## VAl (space group P-6m2, No. 187), +3% biaxial strain in the (0001) plane
DFT (PBEsol) results
(0001) out-of-plane strain: -1.276 %

## wurtzite InP (space group P63mc), +2% biaxial strain in the (0001) plane, other dimensions held
PBE+D3(BJ) results
remark: without LO-TO splitting
highest Γ-point phonon frequency: 314 cm-1
measured: InP (F-43m): highest zone-centre phonon = 304 cm⁻¹ (at room temperature, by Raman scattering, on a single crystal)

## lithium orthotitanate (space group Cmcm, No. 63)
DFT (PBE) results
d_max from Ti to its first coordination shell: 1.841 Å

## NiAs-type MnSe (space group P63/mmc), +1% uniaxial strain along [1-100]
DFT (LDA) results
softest optical mode frequency at q = 0 (negative if unstable): 106.4 cm-1